[r2SCAN meta-GGA] intermetallic Mn2CoPd9 (P4/mmm): atomic volume = 15 Å³ per atom
[r2SCAN meta-GGA] BiCInY4 (Cmcm): atomic volume = 27 Å³ per atom
[r2SCAN meta-GGA] intermetallic Ag2Au3Zn7 (P2/m): atomic volume = 16 Å³ per atom
[r2SCAN meta-GGA] intermetallic Y4Ag2GaAl (R-3m): atomic volume = 24 Å³ per atom
[r2SCAN+rVV10] potassium lead actinium chloride (KPbAcCl6) (P42nm): atomic volume = 35 Å³ per atom
[r2SCAN meta-GGA] LiCePO (P4/nmm): atomic volume = 16 Å³ per atom
[r2SCAN meta-GGA] 2-MnP4 (P-1): atomic volume = 15 Å³ per atom [measured: volume = 14.61 Å³/atom (diffraction)]
[r2SCAN meta-GGA] scandium zirconium aluminum oxide (Sc2ZrAlO) (P4/mmm): atomic volume = 17 Å³ per atom